Simulation summary

DFT-HSE06 gives MgLa2O4 (Cmce) a theoretical lowest direct bandgap of 4.893 eV.
sX-LDA predicts that Fe$_{4}$TiSi$_{3}$ (P4/mmm) (+2% biaxial strain in the (001) plane) has a theoretical lowest direct bandgap of 0.241 eV.
WC gives ramsdellite TiO2 (Pnma) (+1% biaxial strain in the (100) plane) a theoretical lowest direct bandgap of 2.608 eV. In the lab, unstrained TiO2 (anatase, I41/amd) shows a smallest direct gap of 3.98 eV (experiment quoted from earlier work).
DFT-HSE06 gives Ca2MoO5 (C2) (-2.25% biaxial strain in the (001) plane, other dimensions held) a theoretical lowest direct bandgap of 4.639 eV, an E(ε) − E(0) of 8.868 meV per atom and an average in-plane stress (tensile positive) of -3.962 GPa.
DFT-r2SCAN gives Mg$_{2}$C (Fm-3m) (-1% uniaxial strain along [111]) a theoretical lowest direct bandgap of 1.979 eV.
r2SCAN+D3(BJ) gives C$_{6}$H$_{4}$ClNO$_{2}$ (P1) (at 4 GPa) a theoretical lowest direct bandgap of 3.393 eV.
DFT-HSE06 gives ordered CaPbSb$_{0.5}$P$_{0.5}$As (P1) a theoretical lowest direct bandgap of 0.720 eV.
DFT-HSE06 predicts that UBi$_{2}$O$_{6}$ (P-3m1) (+1.5% biaxial strain in the (0001) plane) has a theoretical lowest direct bandgap of 3.160 eV.
N12-SX predicts that In2TiF6 (P-3m1) (+2.4% uniaxial strain along [1-100]) has a theoretical lowest direct bandgap of 3.866 eV.
DD-r2SCANH predicts that Sc$_{2}$S$_{2}$Se (R-3m) has a theoretical lowest direct bandgap of 3.383 eV.
DFT-HSE06 gives Ga2Al8P4Sb5As (C2) (-1% biaxial strain in the (001) plane) a theoretical lowest direct bandgap of 1.365 eV, an E(ε) − E(0) of 1.872 meV per atom and an average in-plane stress (tensile positive) of -1.147 GPa.
HSE06+D3 predicts that C$_{6}$H$_{6}$Se$_{4}$ (P2$_{1}$) has a theoretical lowest direct bandgap of 1.743 eV.